Computed values

TlLaSe2 in R-3m / HSE06 / formation energy per atom: -1.59 eV per atom
NaB2CO5 in P1 / r2SCAN / magnetization M: 0.00 μ_B/atom
Zr2Ir6B in Fm-3m / r2SCAN / magnetization M: 0.00 μ_B/atom
Rb2LiFeF6 in P4/mmm / HSE06 / atomic volume: 15.2 Å^3/atom; vs measured: Rb2LiFeF6 (R-3m): volume = 14.37 Å³/atom (diffraction)
Mg2CoH7 in Fm-3m / r2SCAN / formation energy per atom: -0.10 eV per atom
Pr2BeMnO6 in R-3 / r2SCAN / atomic volume: 10.4 Å^3/atom
CsW2O6 in Imma / r²SCAN+U / maximum atomic magnetic moment μ_max: 0.40 μ_B / magnetization: 0.08 T / energetic preference for ferromagnetism over the lowest-lying alternative ordering: 3 meV per magnetic atom
alpha-MoCl3 / r2SCAN / formation energy per atom: -1.21 eV per atom; vs measured: formation enthalpy = -403.3 kJ/mol (α, 298.15 K)
LaBi in Fm-3m / r2SCAN / density: 7.82 g/cm3 / cohesive energy Ec: 4.42 eV per atom / total DOS at the Fermi energy: 0.07 per eV per atom
SrTi2O2F4 in I4/mmm, double counting: following, kelvin: 600 / PBEsol+DMFT at 600 K / magnetic-ion PDOS normalized to the total DOS at the poorer DMFT gap edge (0 when the gap is absent or determined by a wide band): 0.0 %
Ca5Ir3O12 in P-62m / r²SCAN+rVV10 / formation energy per atom: -2.21 eV per atom
Hg3Se2Cl2 in I213 / HSE06+D3 / computed Eg^dir: 2.93 eV / density: 7.53 g/cm3 / energy relative to competing phases: -57 meV per atom; vs measured: band gap = 3.2 eV, density = 7.65 g/cm³ (cubic, X-ray density)